Computed values

According to LAK, orthorhombic HfRh5 (No. 65) (remark: doubtful: it includes the strain energy of another functional's geometry) has an energy of formation of -0.46 eV/atom.

At the r2SCAN+rVV10 level, monoclinic MnVSe3 (No. 11) ((001) plane strained biaxially by +0.75%) shows a density of states within about 0.2 eV of the Fermi level of 0.352 states/eV per atom, a largest spin moment on one atom of 3.813 μB, an energy relative to the unstrained cell of 0.556 meV/atom and a mean in-plane stress, positive in tension of 0.603 GPa.

At the DFT-r2SCAN level, rhombohedral CdCr2VO6 (No. 146) (ordering with R3 symmetry, 38% of pairs unlike) shows an energy of formation of -2.20 eV/atom.

According to DFT-PBEsol, tetragonal cadmium gallate (No. 111) (remark: doubtful) has a hole mass (harmonic mean over directions) of 0.723 m_e.

According to LAK, monoclinic Pb3ZrHf2O9 (No. 8) (in the unit cell of Pb3ZrTi2O9) has a mean electron mass of 0.33 m_e.

According to PET-MAD-S 1.6 (machine-learned potential), BaAlTe2F (P4/mmm) has a volume of 26.0 Å³/atom.

At the DFT-r2SCAN level, rhombohedral Ga5N2PAs2 (No. 160) ((0001) plane strained biaxially by -1.6%) shows a strain normal to the (0001) plane of 0.793 %.

According to r2SCAN+SOC, monoclinic Au3Cu7 (No. 12) has a density of states within about 0.2 eV of the Fermi level of 0.277 states/eV per atom.

According to DFT-PBEsol, cubic ZrIrCo4 (No. 216) (ε_[001] = +1.5%, uniaxial) has a density of 11.48 g/cm³, a mean distance to the nearest neighbour of 2.476 Å, a shortest distance from Ir to its first shell of neighbours of 2.760 Å, a longest distance from Ir to its first shell of neighbours of 2.901 Å and a mean transverse strain of -0.492 %.

According to PET-OMAD-S (machine-learned potential), rhombohedral Mo2GaC (No. 160) has an elastic constant C44 of 130.5 GPa, a Poisson's ratio (Hill average) of 0.292, a longitudinal speed of sound in a polycrystal of 5.784 km/s, a transverse speed of sound in a polycrystal of 3.133 km/s and an elastic Debye temperature of 443.7 K.

According to mBEEF, monoclinic ordered Cs0.5K0.5TiO6I (No. 5) ((001) plane strained biaxially by +1.6%) has a theoretical smallest direct gap of 2.579 eV.

At the PET-OMat-S (machine-learned potential) level, tetragonal Sc5Ag4Si (No. 123) shows a bulk modulus of 80 GPa.

At the DFT-r2SCAN level, monoclinic AgPd7Al8 (No. 8) shows a density of 7.155 g/cm³, a mean distance to the nearest neighbour of 2.535 Å, a lattice constant a of 12.07 Å, a lattice constant b of 6.181 Å, a lattice constant c of 8.974 Å and a β of the conventional cell of 132.2 °.

At the DFT-r2SCAN level, marcasite rhodium pernitride (ε_[010] = +0.8%, uniaxial) shows a lattice constant a of 4.010 Å, a lattice constant b of 4.907 Å, a lattice constant c of 2.821 Å, a density of 7.835 g/cm³, a mean distance to the nearest neighbour of 1.566 Å and a shortest distance from N to its first shell of neighbours of 1.304 Å. In the lab, RhN2 (Pnnm) shows a = 3.982, b = 4.858, c = 2.834 Å (on the paper's own axes).

According to DFT-HSE06, AlB2-type hafnium diboride has a density of states within about 0.2 eV of the Fermi level of 0.086 states/eV per atom.

According to DFT-PBEsol, tetragonal SrNi2Si2 (No. 139) has a volume of 16.2 Å³/atom.